Calculated properties

With r2SCAN+SOC, we obtain for molybdenum mononitride (space group #194) (+2.4% uniaxial strain along [1-100]) an electronic density of states near the Fermi level (within about 0.2 eV) of 0.369 states/eV per atom, a strain energy of 9.107 meV atom⁻¹ and a uniaxial stress (tension positive) of 12.11 GPa.

Calculations on TiPt2Se5Te (space group #8) (on the lattice of ZrPt2Se5Te) with HSE yield a computed VBM–CBM gap of 0.71 eV.

Calculations on KHf2Cl6 (space group P-31m) with HSE yield a V/N of 27.9 A^3/atom.

Calculations on Bi3SbTe6 (space group #166) (at 6 GPa) with PBE0-1/3 yield a computed minimum direct band gap of 1.202 eV.

With PBE0, we obtain for ordered Cs1.5Na1.5Sb (space group #156) a computed VBM–CBM gap of 1.22 eV.

Calculations on UCuP2 (space group #129) with LDA yield a net magnetization of 0.46 μB per atom. When UCuP2 (I4/mmm) is measured, the net moment is 0.245 μB/atom (by magnetic measurements, on a single crystal).

With r2SCAN+D3(BJ), we obtain for ordered Hf0.5Ti0.5NbSeTe3 (space group #1) an electronic density of states near the Fermi level (within about 0.4 eV) of 0.547 states/eV per atom.

Calculations on CuBSSe (space group #9) (at 12 GPa) with CHGNet 0.3.0 (machine-learned potential) yield a V/N of 14.0 A^3/atom.

Calculations on ReCo2Si (space group #225) with r²SCAN (remark: doubtful) yield a polycrystalline P-wave velocity of 5.630 km s⁻¹, a polycrystalline transverse sound velocity of 2.735 km s⁻¹ and a Debye characteristic temperature from elastic data of 398.9 K.

With LAK, we obtain for dizirconium silicide (space group #129) an electronic density of states near the Fermi level (within about 0.2 eV) of 0.629 states/eV per atom.

With r²SCAN, we obtain for Ag3SO4F (space group P-43m) (-2.4% biaxial strain in the (001) plane) a directional harmonic mean hole mass ⟨1/mh*⟩⁻¹ of 1.380 m_e, a strain energy of 2.105 meV atom⁻¹ and an average of the two in-plane principal stresses (tension taken as positive) of -1.022 GPa.

Calculations on Ti2Rh8Zn3InGa2 (space group #139) with LDA yield an electronic density of states near the Fermi level (within about 0.4 eV) of 0.266 states/eV per atom.

With r²SCAN, we obtain for MnFe2 (space group #69) (-0.8% biaxial strain in the (001) plane) an electronic density of states near the Fermi level (within about 0.2 eV) of 0.793 states/eV per atom, a mean Fermi velocity ⟨vF⟩ of 3.617 10⁵ m/s, a near-EF spin polarization of 48.53 % and a largest atomic spin magnetic moment of 2.398 Bohr magnetons.

Calculations on Nb2Cu3 (space group #139) with r²SCAN yield an electronic density of states near the Fermi level (within about 0.2 eV) of 0.610 states/eV per atom.

Calculations on CuAu-ordered copper indium sulfide (+0.5% uniaxial strain along [110]) with rMS-RPBEl yield a V/N of 21.7 A^3/atom. Experiment gives unstrained CuInS2 (I-42d) a volume of 21.20 Å³/atom (diffraction).

With r²SCAN, we obtain for NbCrPt6 (space group #187) a Debye characteristic temperature from elastic data of 293.1 K.

With GGA-PBEsol, we obtain for Mn2Pb (space group #189) an electronic density of states near the Fermi level (within about 0.2 eV) of 0.869 states/eV per atom, a near-EF spin polarization of -64.61 % and a largest atomic spin magnetic moment of 3.314 Bohr magnetons.

With HSE, we obtain for Pb3Ti2O5F4 (space group #139) (at 4 GPa) a computed VBM–CBM gap of 3.12 eV.

Calculations on Zr2N2O (space group #139) with SCAN+rVV10 yield a V/N of 17.7 A^3/atom.

With vdW-DF-cx, we obtain for ordered Zr0.5Ti0.5Se2 (space group #10) (-2% biaxial strain in the (001) plane) an electronic density of states near the Fermi level (within about 0.2 eV) of 0.217 states/eV per atom.

Calculations on Pt3SeS3Te2 (space group P3m1) (P3m1 order with 67% unlike pairs) with PET-OMAD-S (machine-learned potential) (remark: doubtful: it includes the strain energy of another functional's geometry) yield a relative energy taking the P3m1 atomic ordering with 33% unlike-species pairs as zero of -2.702 meV atom⁻¹.

With PBEsol+U, we obtain for LaCu2BiO2Se2 (space group #99) a computed minimum direct band gap of 0.305 eV.

Calculations on Ba2CaNAs (space group P4/mmm) with B1WC yield a computed minimum direct band gap of 0.338 eV.

With HSE, we obtain for Ti3Ru2Ga3 (space group #189) a computed VBM–CBM gap of 0.00 eV.

With SevenNet-0 (machine-learned potential), we obtain for MgGeZnSe3 (space group #156) a formation energy of -0.58 eV per atom.

With MACE-MPA-0 (machine-learned potential), we obtain for Ni6ZnSn (space group #187) a single-crystal elastic constant C44 of 57.97 GPa, an isotropic Poisson ratio (VRH) of 0.324, a polycrystalline P-wave velocity of 5.278 km s⁻¹, a polycrystalline transverse sound velocity of 2.694 km s⁻¹ and a Debye characteristic temperature from elastic data of 390.0 K.

Calculations on Ca3Nb2O8 (space group #166) with MACE-MPA-0 (machine-learned potential) yield a V/N of 15.2 A^3/atom.

Calculations on Nb6MoPd (space group I4/mmm) (-1.5% biaxial strain in the (110) plane, other dimensions held) with GGA-PBEsol yield an electronic density of states near the Fermi level (within about 0.2 eV) of 0.764 states/eV per atom, a strain energy of 12.10 meV atom⁻¹ and an average of the two in-plane principal stresses (tension taken as positive) of -7.150 GPa.

With r²SCAN, we obtain for Ti3Pd5 (space group #123) (at 20 GPa) a V/N of 14.0 A^3/atom.

Calculations on InPS (space group #12) with HSE06+D3(BJ) (remark: doubtful: it includes the strain energy of another functional's geometry) yield a formation energy of -0.32 eV per atom.

With HSE06+BSE, we obtain for C (space group C2/m) (+1% uniaxial strain along [100], other dimensions held) a binding energy of the lowest Q = 0 exciton of 0.362 eV and a n_BSE(589 nm) of 2.461. Experimentally, unstrained C (diamond, Fd-3m) has an exciton binding energy of 80 meV and a refractive index of 2.417 (white light).

Calculations on Ga2AlN2P (space group Imm2) with PET-MAD-S 1.6 (machine-learned potential) yield a bulk modulus B of 142 GPa.